DFT results

## anticotunnite Li<sub>2</sub>O, +2.4% (001) biaxial strain
r2SCAN+D3(BJ)-ATM results
remark: without LO-TO splitting
highest optical phonon frequency at Γ: 683 cm^-1
experiment: unstrained Li2O (antifluorite, Fm-3m): highest zone-centre phonon = 520 cm⁻¹ (powder, Raman spectroscopy)

## Rb2SrPb2Se4 [C2/m]
SevenNet-l3i5 (machine-learned potential) results
remark: without LO-TO splitting
highest optical phonon frequency at Γ: 176 cm^-1

## ScRh<sub>2</sub>NiB [P4/mmm]
RPA@r2SCAN results
ΔE<sub>f</sub>: -0.7 eV per atom

## SrCd<sub>2</sub>F<sub>6</sub> [P-31m]
SOGGA results
m<sub>h</sub>* (harmonic average over directions): 3.642 mₑ
Hill shear modulus: 18.59 GPa
VRH-averaged elastic modulus E: 50.57 GPa
elastic stiffness coefficient c<sub>11</sub>: 96.63 GPa
elastic stiffness coefficient c<sub>12</sub>: 61.43 GPa
elastic stiffness coefficient c<sub>13</sub>: 53.61 GPa

## Ce<sub>3</sub>GaN [Pm-3m]
r²SCAN results
remark: doubtful
bulk modulus B: 57 GPa

## Al<sub>6</sub>PAs<sub>3</sub>Sb<sub>2</sub> [P-4m2]
GGA-PBEsol results
volume: 24 A^3/atom

## AgZn<sub>2</sub>GaO<sub>4</sub> [I-42m]
GGA-PBEsol results
N(E) within ~0.2 eV of E<sub>F</sub>: 0.208 states/eV per atom
Hill shear modulus: 22.82 GPa
VRH-averaged elastic modulus E: 64.81 GPa
elastic stiffness coefficient c<sub>11</sub>: 165.6 GPa
elastic stiffness coefficient c<sub>12</sub>: 137.2 GPa
elastic stiffness coefficient c<sub>13</sub>: 122.8 GPa

## Ga4Al3P3Sb4 [R3m]
HSEsol results
calculated energy gap: 0.2 eV

## Ag<sub>2</sub>Cu [P4/nmm]
r²SCAN results
lowest ω<sub>opt</sub>(Γ) (< 0 if imaginary): 65.37 cm^-1

## NiSiS<sub>3</sub> [C2/m], with the lattice vectors of PdSiS<sub>3</sub>
r2SCAN+rVV10 results
calculated energy gap: 1.0 eV

## MgZr<sub>3</sub> [Fmmm]
r2SCAN+SOC results
N(E) within ~0.4 eV of E<sub>F</sub>: 0.947 states/eV per atom

## Ba5Ta4O15 [P-3m1], +0.8% uniaxial strain along [1-100]
HSE results
volume: 14 A^3/atom
experiment: unstrained Ba5Ta4O15 (P-3m1): volume = 14.23 Å³/atom (diffraction)